compound & space group & case & method & remark & result & experiment \\
\hline
monoclinic tungstia & #14 & - & r²SCAN, corrected for spin-orbit coupling & - & energy of formation -2.30 eV per atom & formation enthalpy -842.91 kJ/mol (single crystal, 298.15 K, bomb calorimetry) \\
TlCr5Se8 & C2/m & - & r²SCANh & - & net moment 1.07 μB per atom & - \\
SbSeI & Pnma & - & optB88-vdW & without LO-TO splitting & top optical phonon 201 cm⁻¹ & SbSeI (Pnma): highest zone-centre phonon 206 cm⁻¹ (film, Raman scattering) \\
sanmartinite (zinc tungsten oxide) & - & - & revPBE+D3 & - & computed least direct gap 2.95 eV & - \\
tetragonal Nd10OSe14 & #142 & - & LDA & - & volume 24.0 Å³ per atom & volume 25.10 Å³/atom (293 K, diffraction) \\
orthorhombic zinc silicon nitride & #33 & geometry optimized with r2SCAN & CAM-B3LYP & - & computed band gap 8.14 eV & - \\
cubic dipotassium monosulfide & #225 & - & revPBE & - & volume 36.5 Å³ per atom & volume 33.65 Å³/atom (diffraction) \\
monoclinic zirconium chloride & #13 & - & PBE0 & - & computed band gap 5.87 eV & - \\
beta-dipotassium sulfate & - & - & r2SCAN & - & computed least direct gap 6.29 eV & - \\
1T-vanadium(IV) selenide & #164 & - & rVV10 & - & elastic constant C33 46.8 GPa; elastic constant C44 13.9 GPa; elastic constant C66 42.6 GPa & - \\
cubic uranium(III) nitride & - & - & LAK & - & volume 15.4 Å³ per atom & volume 14.62 Å³/atom (diffraction) \\
tetragonal rutile tin(IV) oxide & - & geometry optimized with r2SCAN & r²SCAN with independent particles and HSE06's gap, at 589 nm & - & refractive index 1.98; birefringence 0.0736 & refractive index 2.1, size of the birefringence 0.096 (cassiterite, at 589 nm, mean value, natural mineral) \\
hexagonal rhenium diboride & #194 & - & BEEF-vdW & - & isotropic shear modulus 273 GPa; isotropic Young's modulus 644 GPa; isotropic Poisson's ratio 0.180; elastic constant C11 636 GPa; elastic constant C12 155 GPa; elastic constant C13 119 GPa & shear modulus 276 GPa (polycrystal, 300 K, resonant ultrasound spectroscopy), Young's modulus 712 GPa (polycrystal, nanoindentation), Poisson's ratio 0.21 (hexagonal ReB2 type, 295 K, resonant ultrasound spectroscopy), C11 674 GPa (hexagonal ReB2 type, 295 K, resonant ultrasound spectroscopy), C12 192 GPa (hexagonal ReB2 type, 295 K, resonant ultrasound spectroscopy), C13 185 GPa (295 K, resonant ultrasound spectroscopy) \\
1T-titanium(IV) selenide & #164 & - & optB88-vdW & - & elastic constant C33 39.1 GPa; elastic constant C44 13.6 GPa; elastic constant C66 42.1 GPa & C33 39 GPa, C44 14.3 GPa, C66 39 GPa (trigonal, single crystal, inelastic neutron scattering) \\
bcc Fe & Im-3m & - & vdW-DF-cx & - & volume 10.9 Å³ per atom & volume 11.77 Å³/atom (300 K, diffraction) \\
triclinic strontium lithium aluminum nitride & #2 & - & r2SCAN & - & volume 11.5 Å³ per atom & - \\
cubic Ru2VGe & #225 & geometry optimized with r2SCAN & RPA & - & energy of formation -0.42 eV per atom & - \\
TiS3 & P21/m & - & B3LYP & it relaxed far from the starting structure; the highest polar mode's & TO phonon at Γ 571 cm⁻¹ & - \\
beta-GaS & P63/mmc & - & HSEsol & - & computed band gap 2.51 eV & band gap 2.55 eV (derivative of transmittance and reflectance spectra) \\
pyrite-type manganese ditelluride & - & - & BLYP & - & spin moment of Mn 4.16 μB & ordered moment 5 μB (pyrite, for Mn) \\
rock-salt BaO & Fm-3m & - & PBE+D3 & - & computed band gap 2.02 eV & band gap 4.2 eV (single crystal) \\
orthorhombic strontium indium oxide & #62 & geometry optimized with r2SCAN & G0W0 from r²SCAN, plus r²SCAN's shift by spin-orbit coupling & - & computed least direct gap 3.91 eV & band gap 3.6 eV (tunnel structure) \\
hexagonal Re2C & #194 & - & revTPSS & - & isotropic shear modulus 287 GPa; isotropic Young's modulus 705 GPa; isotropic Poisson's ratio 0.228; elastic constant C11 776 GPa; elastic constant C12 242 GPa; elastic constant C13 218 GPa & - \\
hexagonal beryllium & #194 & - & MS2 & the same as without the splitting, since it has no polar mode & highest phonon at Γ with LO-TO splitting 690 cm⁻¹ & - \\
triclinic TlInP2Se6 & #2 & r2SCAN+rVV10 optimized structure & CAM-B3LYP & - & computed least direct gap 4.85 eV & - \\
atokite (Pd3Sn) & - & - & r²SCAN0 & - & energy of formation -0.65 eV per atom & - \\
ilmenite cobalt titanium trioxide & - & - & AM05 & - & lattice constant a 4.985 Å; lattice constant c 13.831 Å & a = 5.066, c = 13.918 Å (ilmenite type, 298 K, X-ray diffraction) \\
rhombohedral sodium lutetium sulfide & #166 & - & HSEsol & - & computed least direct gap 4.21 eV & - \\
alpha-beryllium monoxide & - & geometry optimized with r2SCAN & QSGW & - & computed band gap 12.60 eV & band gap 10.6 eV \\
Pb2MnO4 & P-421c & - & optB86b-vdW & - & computed band gap 1.40 eV & - \\
orthorhombic molybdenum(II) iodide & #64 & - & PBE & it relaxed far from the starting structure & lattice constant a 17.475 Å; lattice constant b 12.872 Å; lattice constant c 12.867 Å & a = 15.803, b = 12.562, c = 12.562 Å (diffraction, on the paper's own axes) \\
marcasite iron ditelluride & #58 & - & optB86b-vdW & - & volume 21.0 Å³ per atom & volume 21.44 Å³/atom (diffraction) \\